- ZnCdTe2 (P-4m2): MACE-MPA-0 (machine-learned potential) average volume per atom 33.1 Å3/atom
- Cu2CdSiSe2Te2 (C2), uniaxial strain ∥ [001]: -2%: r²SCAN electron effective mass m* 0.10 mₑ
- Co4Rh (I4/m), pressure: 16 GPa: LDA theoretical energy band gap 0.00 eV
- Rb2TeBr2Cl2I2 (C2/m), -4.5% uniaxial strain along [010], other dimensions held: GLLB-SC (remark: doubtful) electron effective mass m* 0.55 mₑ
- rutile MgF2 (P42/mnm), +1% biaxial strain in the (110) plane: r²SCAN relative change in the (110) interplanar spacing -0.371 %
- C22H18B2 (P21/c), pressure: 2 GPa: rVV10 theoretical energy band gap 1.82 eV
- TaMnC (P-62m): PET-OMat-S (machine-learned potential) elastic constant C44 206.3 GPa, Voigt-Reuss-Hill Poisson ratio ν_VRH 0.252, polycrystalline longitudinal elastic wave velocity vl 6.617 km/s, S-wave velocity of the polycrystalline material 3.809 km/s, Debye characteristic temperature from elastic data 574.7 K
- TaAsTe (Immm): PBEsol enthalpy of formation -0.38 eV/atom
- PbGe8C (R3m): PBEsol average volume per atom 22.1 Å3/atom
- Co2PtPdSi2 (P-4m2): OFR2 N(E) within ~0.2 eV of EF 0.544 states/eV per atom
- Cs2CAs2 (I4/mmm): HSE06 theoretical Eg (direct) 2.144 eV, optical transition energy (median) 3.546 eV
- Au2Al2C3 (R3m), at 3 GPa: PBEsol (remark: doubtful: the average over energy may be far from the value at the Fermi level itself, and can even change the other way) N(E) within ~0.2 eV of EF 0.415 states/eV per atom
- C10H10O4S2 (P-1): HSE06+D3 average volume per atom 10.0 Å3/atom [lab value: volume = 10.29 Å³/atom (296 K, diffraction)]
- Rh3Ga (Fm-3m): r²SCAN average volume per atom 14.1 Å3/atom
- Nb6WSi (Pm-3): r²SCAN Voigt-Reuss-Hill Poisson ratio ν_VRH 0.321, polycrystalline longitudinal elastic wave velocity vl 5.709 km/s, S-wave velocity of the polycrystalline material 2.934 km/s, Debye characteristic temperature from elastic data 379.4 K
- Pt2ZnGe2 (P-3m1), pressure: 2 GPa: r²SCAN+D3(BJ) N(E) within ~0.2 eV of EF 0.380 states/eV per atom
- Nd2AlNO3 (I4mm): HSE12s net magnetic moment μ 0.86 μB per atom
- Ga3N2As (R32): rVV10 theoretical energy band gap 0.91 eV
- Sc5Co4Ge (P4/mmm): PET-OMat-S (machine-learned potential) enthalpy of formation -0.42 eV/atom
- Ta3NbW2Ru2 (Pmm2): LDA (remark: doubtful: it includes the strain energy of another functional's geometry) enthalpy of formation -0.24 eV/atom
- Ca3MgO (Pm-3m): HSEsol+SOC N(E) within ~0.2 eV of EF 0.398 states/eV per atom
- VMnFeZn (F-43m): r²SCAN (remark: doubtful) enthalpy of formation -0.10 eV/atom
- C4H12CuN2O6 (C2/c): HSE06+D3(BJ) average volume per atom 8.2 Å3/atom [lab value: volume = 8.51 Å³/atom (diffraction)]
- Os2PO5 (I41/amd), -3% uniaxial strain along [001]: r²SCAN N(E) within ~0.4 eV of EF 0.114 states/eV per atom, uniaxial stress (+ tensile, − compressive) -4.262 GPa
- C20H10Cl8O4 (P-1): rVV10 (remark: without LO-TO splitting) top zone-centre optical mode 3138 1/cm
- BS (P63mc): LDA average volume per atom 11.3 Å3/atom
- ZrSeTe (Cm): vdW-DF-C09 (remark: doubtful: it includes the strain energy of another functional's geometry) relative energy E_rel (reference: P21/m ordering) -5.346 meV/atom
- C5H4N2O2 (P21/m), pressure: 2 GPa: r²SCAN+D3(BJ) average volume per atom 8.7 Å3/atom [lab value: C5H4N2O2 (P21/m) at ambient pressure: volume = 10.17 Å³/atom (293 K, diffraction)]
- MgV3Fe8 (R3m): PBEsol (remark: doubtful) average volume per atom 11.7 Å3/atom
- Ta3Al4 (I4/mmm): SCAN theoretical energy band gap 0.00 eV
- PbZrO3 (Amm2), [100]–[010] shear strain: +4.5%: HSE06 mean distance to the closest neighbouring atom 2.091 Å, distance from lead to the closest atom in its first coordination shell 2.330 Å, largest Pb–ligand distance in the first coordination shell 2.682 Å
- Ti6TaAl5 (Cmmm): WC N(E) within ~0.4 eV of EF 0.897 states/eV per atom